- hcp Ag: PBEsol cell parameter a 2.871 Å, length of lattice vector c 4.679 Å, mass density 10.73 g/cm^3, avg. NN distance r$_{NN}$ 2.867 Å, shortest Ag nearest-neighbour distance 2.867 Å, maximum distance from Ag to its first-shell neighbors 2.871 Å [observed: a = 2.93, c = 4.79 Å (diffraction); Ag (phase not stated): density = 10.5 g/cm³ (293 K, cubic)]
- BiCoO$_2$S (Pmm2, No. 25), at 4.5 GPa: rev-vdW-DF2 cell parameter a 3.395 Å, b-axis lattice constant 4.196 Å, length of lattice vector c 4.873 Å, mass density 7.940 g/cm^3, avg. NN distance r$_{NN}$ 2.043 Å, shortest Bi nearest-neighbour distance 2.515 Å
- GeCTe4 (C2), at 1 GPa: PBE cell parameter a 12.01 Å, b-axis lattice constant 6.526 Å, length of lattice vector c 10.68 Å, mass density 5.090 g/cm^3, avg. NN distance r$_{NN}$ 2.332 Å, shortest Ge nearest-neighbour distance 2.619 Å
- HfTi$_2$VO$_8$ (P2, No. 3), -2% uniaxial strain along [010]: LDA cell parameter a 5.388 Å, b-axis lattice constant 5.241 Å, length of lattice vector c 5.570 Å, mass density 5.464 g/cm^3, avg. NN distance r$_{NN}$ 1.898 Å, shortest V nearest-neighbour distance 1.871 Å
- LaScIn$_6$ (P4/mmm, No. 123), +3.6% biaxial strain in the (001) plane: PBEsol cell parameter a 4.765 Å, length of lattice vector c 8.861 Å, mass density 7.203 g/cm^3, avg. NN distance r$_{NN}$ 3.212 Å, shortest In nearest-neighbour distance 3.169 Å, maximum distance from In to its first-shell neighbors 3.370 Å
- Sb$_2$FeGaO$_6$ (R3, No. 146), -3% biaxial strain in the (0001) plane: PBE cell parameter a 5.482 Å, length of lattice vector c 14.57 Å, mass density 6.109 g/cm^3, avg. NN distance r$_{NN}$ 1.948 Å, shortest O nearest-neighbour distance 1.912 Å, maximum distance from O to its first-shell neighbors 2.218 Å
- cubic SrSnO3 (Pm-3m), at 3 GPa: PBE cell parameter a 4.084 Å, mass density 6.198 g/cm^3, avg. NN distance r$_{NN}$ 2.211 Å, average Sn-site bond length (6 nearest neighbors) 2.042 Å [observed: SrSnO3 (orthorhombic, Pnma) at ambient pressure: density = 6.56 g/cm³ (powder, X-ray density)]
- Zr10CrSb5 (I422), +1% uniaxial strain along [110]: PBEsol cell parameter a 11.11 Å, length of lattice vector c 5.473 Å, mass density 7.731 g/cm^3, avg. NN distance r$_{NN}$ 2.828 Å, shortest Sb nearest-neighbour distance 2.736 Å, maximum distance from Sb to its first-shell neighbors 3.264 Å
- BiScO$_3$ (R3c, No. 161): PBE cell parameter a 5.783 Å, length of lattice vector c 14.62 Å, mass density 7.103 g/cm^3, avg. NN distance r$_{NN}$ 2.120 Å, shortest interatomic distance involving Bi 2.312 Å
- Li$_5$CrSi$_2$O$_8$ (C2, No. 5): PBE+U cell parameter a 7.313 Å, b-axis lattice constant 7.714 Å, length of lattice vector c 6.178 Å, cell angle beta (conventional cell) 91.00 deg
- ordered Ge$_{1.5}$Si$_{1.5}$N$_4$ (C2, No. 5), +1.5% biaxial strain in the (100) plane: PBEsol cell parameter a 9.363 Å, b-axis lattice constant 6.740 Å, length of lattice vector c 6.678 Å, mass density 4.649 g/cm^3, avg. NN distance r$_{NN}$ 1.772 Å, shortest Ge nearest-neighbour distance 1.842 Å
- InGaSnO$_5$ (P2/m, No. 10), -4.5% biaxial strain in the (001) plane: PBE cell parameter a 10.57 Å, b-axis lattice constant 3.113 Å, length of lattice vector c 12.49 Å, mass density 6.239 g/cm^3, avg. NN distance r$_{NN}$ 1.948 Å, shortest Sn nearest-neighbour distance 1.986 Å
- Mn$_3$Ni$_6$InGa$_2$ (P-3m1, No. 164), -2.4% biaxial strain in the (0001) plane: PBE cell parameter a 4.054 Å, length of lattice vector c 10.50 Å, mass density 8.571 g/cm^3, avg. NN distance r$_{NN}$ 2.475 Å, shortest Mn nearest-neighbour distance 2.443 Å, maximum distance from Mn to its first-shell neighbors 2.970 Å
- Hf$_3$ZrCN$_3$ (Pmm2, No. 25), -2% biaxial strain in the (001) plane: PBEsol cell parameter a 3.146 Å, b-axis lattice constant 4.436 Å, length of lattice vector c 6.514 Å, mass density 12.44 g/cm^3, avg. NN distance r$_{NN}$ 2.218 Å, shortest Zr nearest-neighbour distance 2.218 Å
- Ba$_2$Ge$_3$ (Imm2, No. 44): PBEsol cell parameter a 4.086 Å, b-axis lattice constant 9.368 Å, length of lattice vector c 8.122 Å, mass density 5.262 g/cm^3, avg. NN distance r$_{NN}$ 2.829 Å
- ordered Sn$_{0.25}$Ge$_{0.375}$Si$_{0.375}$ (R3m, No. 160): PBE cell parameter a 4.152 Å, length of lattice vector c 40.79 Å, mass density 4.414 g/cm^3, avg. NN distance r$_{NN}$ 2.485 Å